Calculated properties

orthorhombic O1 Ti3 Zn1 [#63] was studied in DFT (r2SCAN), where its average volume per atom equals 13.4 Å^3/atom. trigonal As1 Te2 [#164] was studied in optB86b-vdW, where its average volume per atom equals 28.0 Å^3/atom. hexagonal B6 Mg2 Si1 [#191] was studied in DFT (r2SCAN), where its average volume per atom equals 9.1 Å^3/atom. monoclinic As3 Cd1 Ga3 S2 Zn1 [#8] was studied in HSEsol, where its average volume per atom equals 22.1 Å^3/atom. monoclinic As1 Os1 Se1 [#14] was studied in r2SCAN+rVV10, where its average volume per atom equals 17.8 Å^3/atom. Within r2SCAN+rVV10, rhombohedral Bi3 Te6 Y1 [#166] is found to have an average volume per atom of 35.1 Å^3/atom. Within rev-vdW-DF2, tetragonal B1 Li1 Mg1 N2 [#119] is found to have an average volume per atom of 12.7 Å^3/atom. Al3V8(BO3)11 [R32] was studied in DFT (r2SCAN), where its average volume per atom equals 8.7 Å^3/atom. Within r2SCAN+U, Tl2PbVO4 [P21/m] is found to have an average volume per atom of 21.8 Å^3/atom. orthorhombic Ge1 O6 Ti2 [#60] was studied in DFT (r2SCAN), where its average volume per atom equals 9.8 Å^3/atom. Within DFT (r2SCAN), Sn7As6Te [R-3] is found to have an average volume per atom of 24.8 Å^3/atom. Mn4Ti3Ge2O18 [C2/m] was studied in r2SCAN+U, where its average volume per atom equals 10.2 Å^3/atom. Within DFT (r2SCAN), W2ReC3 [P-62c] is found to have an average volume per atom of 10.2 Å^3/atom. Within DFT (r2SCAN), tetragonal Cu1 Li2 Sb1 [#129] is found to have an average volume per atom of 16.1 Å^3/atom. Within DFT (PBEsol), monoclinic Cr1 N1 O2 Ti1 [#9] is found to have an average volume per atom of 9.7 Å^3/atom. rhombohedral Hg3 O12 Ta4 [#160] was studied in DFT (r2SCAN), where its average volume per atom equals 15.4 Å^3/atom. monoclinic HfW2O8 (hafnium tungstate) [#3] was studied in DFT (r2SCAN), where its average volume per atom equals 12.8 Å^3/atom. Within DFT (r2SCAN), YCo4Sn3Sb9 [R3] is found to have an average volume per atom of 22.2 Å^3/atom. Within DFT (r2SCAN), tetragonal C4 Sc3 [#123] is found to have an average volume per atom of 12.1 Å^3/atom. orthorhombic B6 Ge1 Na1 [#64] was studied in DFT (r2SCAN), where its average volume per atom equals 9.6 Å^3/atom. monoclinic Cs1 In1 Sb4 [#15] was studied in r2SCAN+rVV10, where its average volume per atom equals 40.2 Å^3/atom. Within r2SCAN+U, K3NaNi2O4 [C2/m] is found to have an average volume per atom of 18.3 Å^3/atom. MgSc6SiO12 [R-3] was studied in DFT (r2SCAN), where its average volume per atom equals 11.1 Å^3/atom. Within r2SCAN+rVV10, cubic ScTe (scandium monotelluride) [#225] is found to have an average volume per atom of 25.1 Å^3/atom. Experimentally, ScTe (P63/mmc) has a volume of 24.71 Å³/atom (293 K, diffraction). rhombohedral Ag3 Cd5 Ga9 Te20 [#146] was studied in r2SCAN+rVV10, where its average volume per atom equals 31.0 Å^3/atom. Ta2AgB3 [P-3m1] was studied in r2SCAN+rVV10, where its average volume per atom equals 11.3 Å^3/atom. Within DFT (r2SCAN), hexagonal B2 Li1 Ni3 [#180] is found to have an average volume per atom of 9.5 Å^3/atom. trigonal Mo1 W5 [#164] was studied in r2SCAN+rVV10, where its average volume per atom equals 15.8 Å^3/atom. Within hybrid DFT (HSE06), rhombohedral ordered Ta1.25Nb0.75O3 [#146] is found to have an average volume per atom of 13.6 Å^3/atom. monoclinic Al1 Ga2 Li1 Te3 [#13] was studied in r2SCAN+rVV10, where its average volume per atom equals 28.7 Å^3/atom. Within r2SCAN+rVV10, ZrNb2WO4(AsO4)4 [I4] is found to have an average volume per atom of 12.3 Å^3/atom. Within r2SCAN+rVV10, RbCdCl3 [Pnma] is found to have an average volume per atom of 26.6 Å^3/atom. Experiment gives RbCdCl3 (Pnma) a volume of 26.90 Å³/atom (diffraction).